Experimentally, unstrained CaPtGa (Pnma) has a volume of 20.14 Å³/atom (diffraction). According to DFT (PBEsol), CaPtGa [Pnma] (-1% uniaxial strain along [100]) has a V/N of 19.3 Å³/atom.

At the DFT-LDA level, Mg2SSe [P-4m2] (+0.8% uniaxial strain along [001]) shows a strain energy E$_s$ of 0.124 meV atom⁻¹ and an axial stress under uniaxial loading (tensile positive) of 0.209 GPa.

At the HSEsol level, In$_2$Al$_2$PSbAs$_2$ [C2, monoclinic] shows a calculated minimum direct band gap of 1.193 eV.

When unstrained SiO2 (phase not stated) is measured, the band gap is 9.0 eV (indirect). At the PBE0@PBE level, SiO$_2$ [P1, triclinic] (biaxially strained by -3.6% in the (001) plane, cell otherwise fixed) shows a calculated electronic band gap of 8.37 eV.

At the CHGNet 0.3.0 (machine-learned potential) level, CuAu-ordered InGaSb$_2$ ([110], [001] shear strain component = +5.4%) shows a lowest ω$_{opt}$(Γ) (< 0 if imaginary) of 34.60 1/cm.

At the MACE-MPA-0 (machine-learned potential) level, WMoO$_6$ [Cmm2, orthorhombic] (under uniaxial strain of +2% in the [100] direction, other dimensions fixed) shows a strain energy E$_s$ of 3.088 meV atom⁻¹ and an axial stress under uniaxial loading (tensile positive) of 3.287 GPa.

According to SevenNet-0 (machine-learned potential), HfZr$_2$NbO$_8$ [Cm, monoclinic] (remark: without LO-TO splitting) has a highest phonon wavenumber at q = 0 (without LO–TO splitting) of 625 1/cm.

At the DFT (PBE) level, Ga$_8$P$_5$As$_3$ [Pm, monoclinic] (+1.5% biaxial strain parallel to (100)) shows a maximum first-shell As–neighbour separation r$_{max}$ of 2.506 Å and an out-of-plane strain ε$_⊥$ for the (100) orientation of -0.731 %.

According to LAK, TaNb$_3$Se$_8$ [C2/m, monoclinic] (pressurized to 5 GPa) has an electronic density of states near the Fermi level (within about 0.4 eV) of 0.615 states/eV per atom.

At the AM05 level, Ti2VWMn4 [R-3m] (remark: doubtful: it includes the strain energy of another functional's geometry) shows a formation enthalpy of -0.30 eV per atom.

According to DFT (PBE), ZnTlAlO$_4$ [R3m, rhombohedral] has a formation enthalpy of -1.64 eV per atom.

At the DFT (PBEsol) level, ErYAg$_6$ [R-3m, rhombohedral] shows a magnetic moment per atom of 0.31 Bohr magnetons per atom.